Sr$_8$Ir$_4$CoCu$_3$ (space group R3m) by r2SCAN (remark: doubtful) -> volume 31.3 Å³ per atom
CaMg$_5$As$_4$ (space group P-3m1), ε$_{biax}$ = +2% in the (0001) plane by r2SCAN -> calculated E$_g$ 1.30 eV
21H-SiC (space group P3m1), -1% biaxial strain in the (0001) plane by Vashishta (force field) -> volume 10.2 Å³ per atom [lab value: unstrained SiC (R3m): volume 10.33 Å³/atom (diffraction)]
Ag3HfCl7 (space group Cm) by SevenNet-l3i5 (machine-learned potential) (remark: doubtful: it relaxed to a cell whose proportions differ from the given one's by over 8%; without LO-TO splitting) -> highest-frequency Γ mode without LO–TO splitting 340 cm⁻¹
TiTa3C4 (space group C2/m) by r2SCAN -> calculated E$_g$ 0.00 eV
Tl$_2$ZnF$_4$ (space group I4/mmm) by PBEsol -> electron effective mass 0.45 m_e
HfCoGe (space group Pnma), ε$_{biax}$ = -1.2% in the (001) plane by r2SCAN -> distance from cobalt to the furthest atom in its first coordination sphere 2.475 Å, out-of-plane strain normal to (001) 1.148 %
Ba$_2$SrWS$_6$ (space group C2/m) by evGW@r2SCAN -> calculated E$_g$ 1.45 eV